{"formula": "Mo2SSe3", "sg": "P3m1", "case": "V substituting for Mo (next to 6 Se), 1 in 8", "xc": "DFT-PBE", "remark": "doubtful: the moment doesn't fit the electron count, so bands are partly filled on this k-mesh", "net spin moment of the cell [μB]": 0.675, "largest spin moment on one atom [μB]": 0.379}
{"formula": "Ni₃IrGe₂Si₂(1 0 0) slab", "sg": "I4mm", "case": "9.3 Å thick", "xc": "DFT-PBE", "surface energy [J/m2]": 0.9}
{"formula": "YMn₆Sn₄Ge₂", "sg": "P6/mmm", "xc": "DFT-r2SCAN", "net magnetic moment [μB/atom]": 1.3, "lab value": "saturation moment per atom = 0.9846 μB (hexagonal, Ge on 2c, single crystal, 1.8 K, DC magnetization)"}
{"formula": "α-lithium nitride", "case": "V(Li)× center (2-fold site), 32-atom host supercell", "xc": "DFT-r2SCAN", "remark": "doubtful", "net spin moment of the cell [μB]": 1}
{"formula": "Mg₂OsH₆(1 1 1) slab", "sg": "Fm3̄m", "case": "15.3 Å thick", "xc": "DFT-PBEsol", "electron affinity [eV]": 2.0}
{"formula": "Pt5SbSi", "sg": "P4/mmm", "case": "Ir substituting for Pt (11-fold site), 5% Ir", "xc": "DFT (LDA)", "density of states within about 0.4 eV of the Fermi level [states/eV per atom]": 0.369}
{"formula": "B1 lithium chloride(1 1 0) slab", "case": "5.4 Å thick", "xc": "rSCAN", "remark": "doubtful: it includes the strain energy of another functional's geometry", "surface energy [J/m2]": 0.4}
{"formula": "Sn₂PtSSe₅", "sg": "Cm", "case": "ultrathin sheet, number of layers: 2", "xc": "DFT-HSE06", "remark": "doubtful", "ionization energy [eV]": 6.5}